Simulation summary

formula & space group & case & functional & work function [eV] & measured \\
\hline
FeB-type MnB & - & (210) face, outermost layer B, subsurface Mn & DFT (r2SCAN) & 4.89 & - \\
Pd-In compound Pd$_5$In$_3$ & Pbam, no. 55 & (010) face, outermost layer half a layer of PdIn, subsurface Pd & DFT (r2SCAN) & 4.42 & - \\
Cr-Pt compound Cr$_3$Pt & Pm$\bar{3}$n, no. 223 & (110) face, outermost layer Cr, subsurface Cr and Pt & DFT (r2SCAN) & 4.05 & - \\
Np-Cu-Al compound NpCu$_4$Al$_8$ & I4/mmm, no. 139 & (101) face, outermost layer Al, subsurface Cu$_2$Al$_2$ & DFT (r2SCAN) & 4.35 & - \\
K$_3$Cu$_2$F$_7$ (potassium copper fluoride) & I4/mmm, no. 139 & (103) face, outermost layer F, subsurface half a layer of K and CuF & DFT (r2SCAN) & 4.79 & - \\
Mn5Si3-type Y$_5$Si$_3$ & - & (10$\bar{1}$0) face, outermost layer Y, subsurface Y and Si & DFT (r2SCAN) & 2.90 & Y5Si3 (P63/mcm): work function = 3.5 eV \\
Rh-In compound RhIn$_3$ & P4$_2$/mnm, no. 136 & (111) face, outermost layer 2 In, subsurface Rh & DFT (r2SCAN) & 4.32 & - \\
B2 C2 Mo3 Ta1 & Amm2, no. 38 & (001) face, outermost layer C, subsurface Mo & DFT (r2SCAN) & 4.09 & - \\
Ag1 Cu1 Hg1 Sn1 Te4 & I$\bar{4}$, no. 82 & (112) face, outermost layer Te, subsurface 3 Te & r2SCAN+rVV10 & 5.70 & - \\
ordered CaPt$_2$Ge$_{1.5}$Si$_{0.5}$ & P$\bar{4}$m2, no. 115 & (100) face, outermost layer CaPt$_2$Ge$_2$, subsurface CaPt$_2$GeSi & DFT (r2SCAN) & 4.08 & - \\
YMgNi4 & F-43m & (111) surface, ending in half a plane of Ni over Y & DFT (r2SCAN) & 3.10 & - \\
SrMgSi2 & Pnma & (100) surface, ending in Sr (out of SrMg) over Si & DFT (r2SCAN) & 2.98 & - \\
Hf$_3$Ti$_3$NiSb$_2$ (hafnium titanium nickel antimonide) & P$\bar{6}$2m, no. 189 & (0001) face, outermost layer Hf$_3$Ni, subsurface Ti$_3$Sb$_2$ & DFT (r2SCAN) & 3.67 & - \\
CrB-type YCo & - & (001) face, outermost layer YCo, subsurface YCo & DFT (r2SCAN) & 3.24 & - \\
Cr-Ni-Ir compound CrNi$_2$Ir & I$\bar{4}$m2, no. 119 & (001) face, outermost layer NiIr, subsurface CrNi & DFT (r2SCAN) & 5.08 & - \\
Y-Sc-Rh compound Y$_4$ScRh$_5$ & P4/mmm, no. 123 & (001) face, outermost layer half a layer of Y, subsurface Rh, Y, Rh, Y, Rh and Sc & DFT (r2SCAN) & 2.27 & - \\